crystal & space group & case & measured & functional & remark & work function φ [eV] \\
\hline
TaSSe & P2$_{1}$/m, monoclinic & isolated sheet, N = 2 layers & - & r2SCAN+D3(BJ) & - & 4.98 \\
tetragonal LaC$_{2}$(001) surface & - & d$_{slab}$ = 6.6 Å & - & PBE+D3 & - & 3.97 \\
CoPd$_{2}$Ni(110) surface & Pmm2, orthorhombic & d$_{slab}$ = 6.4 Å & - & DFT (PBEsol) & - & 5.17 \\
Pd(001) surface & - & d$_{slab}$ = 5.8 Å & Pd (Fm-3m): work function = 4.97 eV (after 1000 h outgassing at 900 K, photoelectric) & DFT (PBEsol) & - & 5.25 \\
MoSiC$_{2}$(11$\bar{2}$0) surface & P6$_{3}$mc, hexagonal & d$_{slab}$ = 7.7 Å & - & DFT (PBEsol) & - & 4.68 \\
ZrTe$_{5}$ & Cmcm, orthorhombic & isolated sheet, N = 2 layers & - & r2SCAN+D3(BJ) & - & 4.43 \\
HfSe2 & - & P substituting for Se in a sheet, under -0.8% of biaxial strain in its plane, 7.14% P & - & HSE06 hybrid DFT & - & 6.39 \\
PdNiZn2 & Pmmm & (110) surface, 4.3 Å film & - & r2SCAN meta-GGA & - & 4.54 \\
Au5CuSn6 & P-3m1 & (10-10) surface, 11.2 Å film & - & DFT (PBEsol) & - & 4.39 \\
MoSe$_{2}$ & - & substitutional vanadium on the Mo site in a sheet, 25% V substitution & - & DFT (PBEsol) & - & 5.42 \\
WTe$_{2}$ & Pmn2$_{1}$, orthorhombic & isolated sheet, N = 2 layers & WTe2 (Pmn21): work function = 4.9 eV ((001) face, laser ARPES) & r2SCAN meta-GGA & - & 4.49 \\
KSnAs & P63mc & (10-10) surface, 10.7 Å film & - & r2SCAN meta-GGA & - & 3.07 \\
Ta2NbGe6 & C222 & (001) surface, 13.6 Å film & - & DFT (PBEsol) & - & 4.48 \\
MgAl4 & R-3m & (10-11) surface, 5.0 Å film & - & DFT-LDA & - & 3.91 \\
BiSb$_{3}$Se$_{6}$ & - & substitutional Cd on the Sb site (Cd$_{\mathrm{Sb}}$) (site 1 of 3) in a sheet, substituted fraction x = 1/6 & - & r2SCAN meta-GGA & doubtful & 5.73 \\
HfTa$_{2}$C$_{3}$(10$\bar{1}$0) surface & P$\bar{3}$m1, trigonal & d$_{slab}$ = 5.5 Å & - & WC & - & 4.33 \\
α-MoSi$_{2}$(001) surface & I4/mmm, tetragonal & d$_{slab}$ = 15.7 Å & MoSi2 (I4/mmm): work function = 4.73 eV & r2SCAN meta-GGA & - & 4.58 \\
YInSSe$_{2}$ & - & substitutional Ca on the Y site (Ca$_{\mathrm{Y}}$) in a sheet, 14.3% Ca substitution & - & DFT (PBEsol) & doubtful & 7.18 \\
ordered GeTe$_{0.75}$Se$_{0.25}$ & - & substitutional Sb on the Te site (Sb$_{\mathrm{Te}}$) (site 2 of 2) in a sheet, 8.33% Sb substitution & - & DFT (PBE) & - & 4.31 \\
rhombohedral graphite (C) & - & isolated sheet, N = 4 layers & C (graphene monolayer, P63/mmc): work function = 4.4 eV (monolayer, UPS) & DFT-LDA & doubtful & 4.58 \\
GaAl$_{2}$(100) surface & C2/m, monoclinic & d$_{slab}$ = 14.0 Å & - & r2SCAN+D3(BJ) & - & 4.16 \\
Co$_{2}$NiSi$_{6}$(100) surface & Immm, orthorhombic & d$_{slab}$ = 3.8 Å & - & DFT (PBE) & - & 4.69 \\
CuSb$_{2}$GaSe$_{5}$ & P3m1, trigonal & isolated sheet, 1 monolayer & - & DFT (PBE) & doubtful & 4.53 \\
MoReS$_{4}$ & C2/m, monoclinic & isolated sheet, 1 monolayer & - & r2SCAN+D3(BJ) & - & 4.56 \\
WMoSi4 & P21/m & (010) surface, 4.5 Å film & - & rSCAN & - & 4.48 \\
WMo$_{2}$(001) surface & Fmmm, orthorhombic & d$_{slab}$ = 6.7 Å & - & PW91 & - & 4.28 \\
HfSTe & P3m1, trigonal & isolated sheet, N = 3 layers & - & LDA+SOC & doubtful & 5.07 \\
PdAuSn$_{8}$(010) surface & C222, orthorhombic & d$_{slab}$ = 11.5 Å & - & revPBE & - & 3.92 \\
B20 CoSi(001) surface & P2$_{1}$3, cubic & d$_{slab}$ = 11.0 Å & CoSi (P213): work function = 4.87 eV (polycrystal) & RPBE & - & 4.40 \\
AgCuIn$_{4}$ & - & slab cut parallel to the (100) plane, film thickness ~10 Å & - & WC & - & 4.02 \\
HfTiN & Pmn21 & (100) surface, 6.3 Å film & - & DFT (PBE) & - & 3.22 \\
B2 NiMn & Pm-3m & (110) surface, 12.2 Å film & - & revPBE & - & 4.27 \\